r2SCAN gives orthorhombic In₄N₂AsSb in Pmm2 a DOS within ~0.2 eV of E_F of 0.146 states/eV per atom.
r2SCAN predicts that B19 TiAu (-0.75% uniaxial strain parallel to [010]) has a DOS within ~0.2 eV of E_F of 0.750 states/eV per atom, an average Fermi velocity of 3.643 10⁵ m/s, a spin polarisation in the vicinity of the Fermi level of 8.33 %, a maximum local spin moment of 0.894 μ_B, an energy difference ΔE with respect to the unstrained lattice of 0.357 meV per atom and a uniaxial stress (tension positive) of -0.718 GPa. Measurements on TiAu (Pmma) find an ordered moment of 0.15 μB (for Ti, at 2 K, by neutron diffraction, on a polycrystal).